First-principles data

As measured, PbTe (cubic, Fm-3m) has an electron affinity of 4.6 eV (298 K). The (110) surface of rock-salt PbTe (Fm-3m) (11.5 Å film) was studied in hybrid DFT (HSE06), where its EA equals 4.18 eV.
Within DFT (r2SCAN), CCaFKO3(11-20) surface (P-6m2) (5.2 Å thick film) is found to have an EA of 1.25 eV.
Experiment gives O2Si (amorphous) an electron affinity of 0.9 eV (298 K). Within PBE+D3(BJ), alpha-quartz O2Si(0001) surface (5.5 Å thick film) is found to have an EA of 4.82 eV.
A (11-20) slab of GaAlO3 (gallium aluminum oxide) (R-3) (7.4 Å thick film) was studied in DFT (PBEsol), where its EA equals 4.94 eV.
Within DFT (PBE), ordered Cd0.5Zn0.5Se(11-20) surface (P3m1) (6.2 Å thick film) is found to have an EA of 3.85 eV.
ordered CdSe0.5Te0.5(11-20) surface (R3m) (6.8 Å thick film) was studied in HSE06@PBE, where its EA equals 3.87 eV.
CsCl-type BrCs(110) surface (6.0 Å thick film) was studied in r2SCAN+D3(BJ), where its EA equals 0.75 eV.
Within HSE06@PBE, the (11-20) surface of MgSiN2 (R3m) (6.2 Å film) is found to have an EA of 2.95 eV.
Experimentally, GeSe (Pnma) has an electron affinity of 4.27 eV (ionisation energy less the band gap). Within HSE06@PBE, a sheet of alpha-GeSe (Pnma) (3 layers) is found to have an EA of 3.47 eV.
The (100) surface of GaPSe4 (I-4) (12.0 Å film) was studied in DFT (PBEsol), where its EA equals 4.58 eV.
The (110) surface of chalcopyrite AgGaS2 (I-42d) (6.0 Å film) was studied in DFT (PBEsol), where its EA equals 4.32 eV.
Within DFT (PBEsol), the (110) surface of LiVF4 (I41/a) (5.1 Å film) is found to have an EA of 5.10 eV.
Within DFT (PBEsol), thortveitite-type O7Si2Y2(110) surface (10.7 Å thick film) is found to have an EA of 2.08 eV.
Within DFT-LDA, BrCl4Cs2ITi(100) surface (I4mm) (11.1 Å thick film) is found to have an EA of 4.99 eV.
CuPt-ordered In0.5Ga0.5Sb(11-20) surface (4.5 Å thick film) was studied in HSEsol, where its EA equals 3.72 eV.
A (100) slab of CrTaO4 (chromium tantalum oxide) (Pmn21) (4.5 Å thick film) was studied in DFT (PBEsol), where its EA equals 5.20 eV.
Within PBE0@PBE, a sheet of monoclinic GaTe (C2/m) (1 ML) is found to have an EA of 2.94 eV.
Within PW91, AlBN2(11-20) surface (R3m) (4.3 Å thick film) is found to have an EA of 3.81 eV.
Within DFT-LDA, a (11-20) slab of InAl2N3 (indium aluminum nitride) (P3m1) (8.1 Å thick film) is found to have an EA of 4.30 eV.
ordered Hf0.5Zr0.5O2(010) surface (Pc) (15.0 Å thick film) was studied in DFT-LDA, where its EA equals 3.85 eV.
Within PBE+D3(BJ), a sheet of ordered In0.75Ga0.25Se0.75S0.25 (Cm) (1 ML) (remark: doubtful) is found to have an EA of 4.21 eV.
Within WC, chalcopyrite As2SnZn(110) surface (4.1 Å thick film) is found to have an EA of 4.25 eV.
A sheet of Pt2S2Se3SnTe was studied in DFT (r2SCAN) (remark: doubtful), where its EA equals 4.17 eV.
The (11-20) surface of LiSbO3 (R-3) (10.4 Å film) was studied in hybrid DFT (HSE06), where its EA equals 4.61 eV.